r2SCAN gives TiVC2 (R-3m, No. 166) a density of 5.370 g/cm³, a mean distance to the nearest neighbour of 2.105 Å, a lattice constant a of 2.992 Å, a lattice constant c of 14.70 Å and a mean distance from the V site to its 6 nearest neighbours of 2.091 Å.
PBEsol predicts that zinc aluminate spinel (Fd-3m, No. 227) (+0.8% [001] uniaxial strain) has a density of 4.575 g/cm³, a mean distance to the nearest neighbour of 1.921 Å, a shortest distance from O to its first shell of neighbours of 1.917 Å, a longest distance from O to its first shell of neighbours of 1.951 Å and a mean transverse strain of -0.280 %. Measurements on unstrained ZnAl2O4 (gahnite, Fd-3m) find a density of 4.55 g/cm³.
PBEsol predicts that rock-salt CaO (Fm-3m) (-1.5% uniaxial strain along [001]) has a density of 3.466 g/cm³, a mean distance to the nearest neighbour of 2.348 Å, a shortest distance from Ca to its first shell of neighbours of 2.348 Å, a longest distance from Ca to its first shell of neighbours of 2.392 Å and a mean transverse strain of 0.320 %. As measured, unstrained CaO (rock salt, Fm-3m) has a density of 3.3453 g/cm³ (299 K, X-ray density).
PBEsol gives Hf2ZrB6 (R-3m, No. 166) a density of 9.610 g/cm³, a mean distance to the nearest neighbour of 2.040 Å, a lattice constant a of 5.431 Å, a lattice constant c of 10.41 Å, a mean distance from Hf to its 12 nearest neighbours of 2.507 Å and a mean distance from Zr to its 12 nearest neighbours of 2.509 Å.
PBEsol gives Sr2MoWO8 (I-4, No. 82) a density of 5.583 g/cm³, a mean distance to the nearest neighbour of 1.916 Å, a lattice constant a of 5.405 Å, a lattice constant c of 11.87 Å, a mean distance from Mo to its 4 nearest neighbours of 1.778 Å and a mean distance from W to its 4 nearest neighbours of 1.797 Å.
PBEsol predicts that RuIr (P-6m2, No. 187) has a density of 17.77 g/cm³, a mean distance to the nearest neighbour of 2.663 Å, a lattice constant a of 2.709 Å, a lattice constant c of 4.310 Å and a mean distance from the Ru site to its 12 nearest neighbours of 2.686 Å.
PBEsol predicts that rock-salt InP (Fm-3m) has a density of 5.954 g/cm³, a mean distance to the nearest neighbour of 2.729 Å, a lattice constant a of 5.459 Å and a mean distance from the P site to its 6 nearest neighbours of 2.729 Å. Experimentally, InP (F-43m) has a density of 4.787 g/cm³ (300 K).
r2SCAN predicts that La3ZnAg2 (P-3m1, No. 164) has a density of 7.045 g/cm³, a mean distance to the nearest neighbour of 3.245 Å, a lattice constant a of 5.371 Å, a lattice constant c of 6.583 Å, a mean distance from Zn to its 8 nearest neighbours of 3.289 Å and a mean distance from Ag to its 8 nearest neighbours of 3.291 Å.
PBEsol gives AlBPSb (P3m1, No. 156) a density of 4.090 g/cm³, a mean distance to the nearest neighbour of 2.155 Å, a lattice constant a of 3.753 Å, a lattice constant c of 6.343 Å and a mean distance from the Al site to its 3 nearest neighbours of 2.339 Å.
PBEsol gives Li4Cl3F (Pm-3m) a density of 2.186 g/cm³, a mean distance to the nearest neighbour of 2.441 Å, a lattice constant a of 4.882 Å, a mean distance from F to its 6 nearest neighbours of 2.441 Å and a mean distance from Cl to its 6 nearest neighbours of 2.441 Å.
PBEsol predicts that TaHfC2 (P-3m1) has a density of 13.06 g/cm³, a mean distance to the nearest neighbour of 2.286 Å, a lattice constant a of 3.176 Å, a lattice constant c of 5.580 Å and a mean distance from the Hf site to its 6 nearest neighbours of 2.341 Å. Experimentally, Ta0.5Hf0.5C (alloy, rock salt, Fm-3m) has a density of 13.6 g/cm³ (X-ray diffraction).
PBEsol gives AlB2-type niobium diboride (P6/mmm, No. 191) a density of 6.971 g/cm³, a mean distance to the nearest neighbour of 2.001 Å, a lattice constant a of 3.097 Å, a lattice constant c of 3.285 Å and a mean distance from the Nb site to its 12 nearest neighbours of 2.428 Å. In experiments on it, the density is 6.8 g/cm³ (hexagonal, 298 K) and a = 3.1, c = 3.264 Å (C32, Nb-rich).
PBEsol gives CsMgBr3 (P63/mmc) a density of 4.125 g/cm³, a mean distance to the nearest neighbour of 2.884 Å, a lattice constant a of 7.554 Å, a lattice constant c of 6.467 Å and a mean distance from the Mg site to its 6 nearest neighbours of 2.661 Å.
PBEsol gives C15 CaPt2 (Fd-3m) a density of 13.00 g/cm³, a mean distance to the nearest neighbour of 2.843 Å, a lattice constant a of 7.604 Å and a mean distance from the Ca site to its 16 nearest neighbours of 3.187 Å. Experimentally, CaPt2 (Fd-3m) has a = 7.625 Å (MgCu2 type).
PBEsol predicts that La2C (R-3m, No. 166) has a density of 6.033 g/cm³, a mean distance to the nearest neighbour of 2.558 Å, a lattice constant a of 3.662 Å, a lattice constant c of 20.61 Å and a mean distance from the La site to its 3 nearest neighbours of 2.558 Å.
PBEsol predicts that spinel zinc gallium oxide (Fd-3m, No. 227) has a density of 6.129 g/cm³, a mean distance to the nearest neighbour of 1.980 Å, a lattice constant a of 8.352 Å and a mean distance from the Ga site to its 6 nearest neighbours of 1.997 Å. In experiments on ZnGa2O4 (Fd-3m), the density is 6.15 g/cm³ and a = 8.334 Å (cubic normal spinel).
PBEsol predicts that ordered AlP0.5Sb0.5 (R3m, No. 160) has a density of 3.482 g/cm³, a mean distance to the nearest neighbour of 2.466 Å, a lattice constant a of 4.107 Å, a lattice constant c of 40.48 Å and a mean distance from the Sb site to its 4 nearest neighbours of 2.605 Å.
rev-vdW-DF2 gives BN (boron nitride) (P-6m2, No. 187) a density of 2.312 g/cm³, a mean distance to the nearest neighbour of 1.450 Å, a lattice constant a of 2.512 Å and a shortest distance from B to another atom of 1.450 Å. Experiment gives it a = 2.504, c = 6.674 Å (α-BN, graphite type). Experiment gives BN (zincblende, F-43m) a density of 3.45 g/cm³ (experimental, not X-ray).
r2SCAN predicts that WTaC2 (P3m1, No. 156) has a density of 12.11 g/cm³, a mean distance to the nearest neighbour of 2.031 Å, a lattice constant a of 3.286 Å, a lattice constant c of 5.704 Å and a mean distance from the Ta site to its 4 nearest neighbours of 2.073 Å.
PBEsol predicts that InAlNSb (R3m) has a density of 5.408 g/cm³, a mean distance to the nearest neighbour of 2.154 Å, a lattice constant a of 3.878 Å, a lattice constant c of 19.64 Å and a mean distance from the Al site to its first shell of neighbours of 1.860 Å.
PBEsol predicts that 2H-CuAlO2 (P63/mmc) has a density of 5.124 g/cm³, a mean distance to the nearest neighbour of 1.869 Å, a lattice constant a of 2.851 Å, a lattice constant c of 11.29 Å and a mean distance from the Al site to its 6 nearest neighbours of 1.908 Å. In experiments on it, a = 2.863, c = 11.314 Å. In experiments on CuAlO2 (rhombohedral, R-3m), the density is 5.104 g/cm³ (X-ray).
r2SCAN predicts that CaPd2P2 (I4/mmm, No. 139) has a density of 6.267 g/cm³, a mean distance to the nearest neighbour of 2.478 Å, a lattice constant a of 4.149 Å, a lattice constant c of 9.695 Å and a mean distance from the P site to its 5 nearest neighbours of 2.409 Å. In the lab, CaPd2P2 (I4/mmm) shows a = 4.147 Å (ThCr2Si2 type, X-ray powder diffraction).
PBEsol predicts that RuB2 (ruthenium diboride) (Fddd, No. 70) has a density of 7.750 g/cm³, a mean distance to the nearest neighbour of 2.018 Å, a lattice constant a of 3.965 Å, a lattice constant b of 6.640 Å, a lattice constant c of 7.988 Å and a mean distance from the B site to its 10 nearest neighbours of 2.295 Å. In experiments on RuB2 (Pmmn), the density is 7.567 g/cm³ (X-ray).
PBEsol gives LiScAl6 (Fm-3m, No. 225) a density of 2.688 g/cm³, a mean distance to the nearest neighbour of 2.858 Å, a lattice constant a of 8.083 Å, a mean distance from Sc to its 12 nearest neighbours of 2.858 Å and a mean distance from Li to its 12 nearest neighbours of 2.858 Å.